First-principles data

double perovskite Cs2AgAuCl6 (I4/mmm, No. 139) by DFT (r2SCAN) => mean atomic volume 29.7 A^3/atom [measured: volume 29.98 Å³/atom (diffraction)]